| crystal | space group | system | method | remark | result | experimental value |
|---|---|---|---|---|---|---|
| hexagonal InAuNb | P63/mmc, hexagonal | - | MS1 | - | calculated band gap 0.00 eV | - |
| trigonal Ta2Mg4O9 | P321, trigonal | - | GGA-PBEsol | doubtful | mean electron mass 1.74 electron masses | - |
| trigonal Al6Eu2CaGe6 | P-31m, trigonal | - | r²SCAN | - | net moment 0.92 μB per atom | - |
| tetragonal Pd15CoMn4 | P4/mmm, tetragonal | - | MACE-MPA-0 (machine-learned potential) | - | elastic constant C44 84.25 GPa; Poisson's ratio (Hill average) 0.322; longitudinal speed of sound in a polycrystal 4.661 km/s; transverse speed of sound in a polycrystal 2.390 km/s; elastic Debye temperature 321.3 K | - |
| rhombohedral Zn4Be3S5Se2 | R3m, rhombohedral | - | r²SCAN | - | mean electron mass 0.27 electron masses | - |
| chalcopyrite silver gallium telluride | - | pressurized to 0.5 GPa | r²SCAN | - | volume 30.3 Å³ per atom | AgGaTe2 (I-42d) at ambient pressure: volume = 29.51 Å³/atom (diffraction) |
| triclinic C8H12Cl4N4O2V2 | P-1, triclinic | pressurized to 0.5 GPa | rVV10 | - | calculated band gap 1.38 eV | - |
| tetragonal Os4MnV5 | P4/mmm, tetragonal | - | HSE | - | density of states within about 0.2 eV of the Fermi level 0.917 states/eV per atom | - |
| monoclinic AlGa5P2Sb4 | C2, monoclinic | - | PET-MAD-S 1.6 (machine-learned potential) | without LO-TO splitting | top optical phonon 396 cm⁻¹ | - |
| HfZrPtS6 | Cm | - | BEEF-vdW | - | calculated smallest direct gap 1.267 eV | - |
| orthorhombic carbon disulfide | Cmce, orthorhombic | pressurized to 1.5 GPa | HSE06+D3(BJ) | doubtful: it includes the strain energy of another functional's geometry | enthalpy relative to the P42/mnm structure -20.32 meV/atom | - |
| Mn2NiSi | I4/mmm | - | LDA | - | net moment 0.75 μB per atom | - |
| orthorhombic AlLa2 | Pnma, orthorhombic | - | GGA-PBEsol | - | density of states within about 0.4 eV of the Fermi level 1.054 states/eV per atom | - |
| monoclinic Cd2CaS3 | C2/m, monoclinic | - | r²SCAN | - | energy of formation -1.31 eV per atom | - |
| rhombohedral Ga3Zn3Cd2 | R32, rhombohedral | - | r²SCAN | - | volume 17.9 Å³ per atom | - |
| trigonal Sn3Cl4Br2 | P-3m1, trigonal | - | r²SCAN+rVV10 | - | hole mass (harmonic mean over directions) 1.694 m_e | - |
| orthorhombic PtCa2O4 | Cmmm, orthorhombic | pressurized to 3 GPa | GGA-PBEsol | - | calculated band gap 1.26 eV | - |
| FeRh2Ge | I4/mmm | spins up-up-down | r²SCAN | - | density of states within about 0.4 eV of the Fermi level 0.497 states/eV per atom; spin polarisation near the Fermi level -10.98 %; largest spin moment on one atom 3.320 μB; energy relative to the parallel start 89.76 meV per Fe atom | - |
| trigonal ordered SnReS0.5Te3.5 | P3m1, trigonal | - | r²SCAN+rVV10 | - | energy of formation 0.09 eV per atom | - |
| orthorhombic PbNi4La | Cmmm, orthorhombic | - | MACE-MPA-0 (machine-learned potential) | - | shear modulus (Hill average) 40.76 GPa; Young's modulus (Hill average) 108.1 GPa; Poisson's ratio (Hill average) 0.326; longitudinal speed of sound in a polycrystal 4.061 km/s; transverse speed of sound in a polycrystal 2.062 km/s; elastic Debye temperature 268.8 K | - |
| Li3CrH6 | C2/m | - | GGA-PBEsol | doubtful | hole mass (harmonic mean over directions) 5.322 m_e | - |
| monoclinic ordered Zn0.5Hg0.5SnSe2 | P2/m, monoclinic | - | r²SCAN | doubtful: it includes the strain energy of another functional's geometry | energy of formation -0.33 eV per atom | - |
| orthorhombic Pd5Ni5Fe2 | Pmm2, orthorhombic | Pmm2 ordered phase, 67% dissimilar pairs | r²SCAN | - | density 10.16 g/cm³; mean distance to the nearest neighbour 2.578 Å; lattice constant a 3.689 Å; lattice constant b 3.708 Å; lattice constant c 11.20 Å | - |
| monoclinic AlSc6LaN8 | C2/m, monoclinic | - | PET-OMAD-S (machine-learned potential) | without LO-TO splitting | top optical phonon 651 cm⁻¹ | - |